Computed values

crystal  symmetry  case  method  remark  result  experiment
monoclinic ordered W0.5Mo0.5S2  P2/m  -  PBE  -  density of states within about 0.2 eV of the Fermi level 0.345 states/eV per atom  -
hcp Y  P6_3/mmc  +0.75% [11-20] uniaxial strain  r2SCAN  -  density of states within about 0.2 eV of the Fermi level 1.869 states/eV per atom; mean Fermi velocity 2.796 10⁵ m/s; energy relative to the unstrained cell 0.333 meV/atom; uniaxial stress, positive in tension 0.478 GPa  -
hexagonal Co6Ge5SiTi  P6mm  -0.75% [0001] uniaxial strain  PBEsol  -  density of states within about 0.4 eV of the Fermi level 0.759 states/eV per atom; largest spin moment on one atom 0.000 μB; energy relative to the unstrained cell 0.794 meV/atom; uniaxial stress, positive in tension -2.691 GPa  -
TaVMoSi6  P2  at 3 GPa  CHGNet 0.3.0 (machine-learned potential)  -  volume 13.5 Å³ per atom  -
tetragonal ThRu2Pb2 intermetallic  I4/mmm  -  PET-OMat-S (machine-learned potential)  -  volume 23.2 Å³ per atom  -
anti-NiAs-type NNb  -  uniaxial strain ∥ [0001]: +2.4%, transverse dimensions constant  PBE  without LO-TO splitting  highest zone-center phonon 601 cm⁻¹  -
SiGe  Ama2  +3% shear strain between [001] and [010]  PBE  without LO-TO splitting  highest zone-center phonon 462 cm⁻¹  Si0.5Ge0.5 (diamond-type random alloy, Fd-3m): highest zone-centre phonon = 490 cm⁻¹ (film, 300 K, Raman scattering)
A15 V3Sn  Pm-3n  -  PBE  -  calculated band gap 0.00 eV  band gap = 0 eV (A15, a metal, no gap)
orthorhombic SSeZr  I2_12_12_1  -  LDA  doubtful: it relaxed to a cell whose proportions differ from the given one's by over 8%  volume 28.0 Å³ per atom  -
NbSI2  -  sheet  HSE06  -  calculated smallest direct gap 1.298 eV  -
monoclinic ordered In0.5Ga0.5Sb0.5As0.5  Cm  -  MACE-MPA-0+D3(BJ) (machine-learned potential)  -  formation energy -0.13 eV per atom  -
tetragonal ThBi2 intermetallic  P4/nmm  -  PBEsol  -  shear modulus (Hill average) 29.73 GPa; Young's modulus (Hill average) 78.38 GPa; elastic constant C11 113.6 GPa; elastic constant C12 72.92 GPa; elastic constant C13 45.08 GPa; elastic constant C33 101.7 GPa  -